Computed values

crystal & symmetry & system & method & remark & result & experimental value \\
\hline
rocksalt zirconium monocarbide & - & - & PBEsol & - & density 6.740 g/cc; ⟨dNN⟩ 2.334 Å; length of lattice vector a 4.668 Å; average distance from the Zr site to its 6 nearest neighbors 2.334 Å & density 6.46 g/cm³ (fcc), a = 4.686 Å (NaCl type (B1)) \\
Bi2Ga2Se5 & P-3m1 & - & r2SCAN & - & average DOS within approximately ±0.2 eV of the Fermi level 0.177 states/eV per atom & - \\
Sn5SSe3Te & I4mm & +1% uniaxial strain along [001] & PET-OMAD-S (machine-learned potential) & - & mean atomic volume 27.2 A^3/atom & - \\
CrTa7 & I4/mmm & - & HSE12s & - & calculated bandgap energy 0.00 eV & - \\
GaAlTe2 & P4/nmm & - & LDA & doubtful: the k-mesh, or the interpolation on it, may be too coarse & average DOS within approximately ±0.2 eV of the Fermi level 0.434 states/eV per atom & - \\
Cu2CaO3 & Pmmn & -3% uniaxial strain along [100] & SG4 & - & average DOS within approximately ±0.4 eV of the Fermi level 0.293 states/eV per atom; energy relative to the unstrained structure 5.331 meV per atom; axial stress under uniaxial loading (tensile positive) -4.064 GPa & - \\
C5H5ClIN & P21/m & -1.5% uniaxial strain along [001] & r2SCAN+D4 & - & calculated smallest valence-to-conduction band gap at the same k-point 2.384 eV & - \\
Pd4MgSr2Sb3 & P-4m2 & - & PET-MAD-S 1.6 (machine-learned potential) & - & lowest optical phonon frequency at Γ (imaginary shown as negative) 33.79 1/cm & - \\
ZrTiO4 & C2/m & - & WC & - & calculated smallest valence-to-conduction band gap at the same k-point 3.351 eV & ZrTiO4 (alloy, Pbcn): band gap 3.65 eV (diffuse reflectance at room temperature) \\
CsRbAgAs & P21/m & on the lattice of CsRbAgSb & PBEsol & - & hole effective mass (harmonic mean over directions) 1.746 mₑ & - \\
CoNiAg14 & Cmmm & - & PBEsol & - & length of lattice vector a 5.679 Å; lattice constant b 15.76 Å; c-axis lattice parameter 5.684 Å; density 10.62 g/cc; ⟨dNN⟩ 2.779 Å & - \\
Ti2ZrSr3O9 & P-3m1 & on the lattice of Ba3ZrTi2O9 & r2SCAN & - & hole effective mass (harmonic mean over directions) 1.250 mₑ & - \\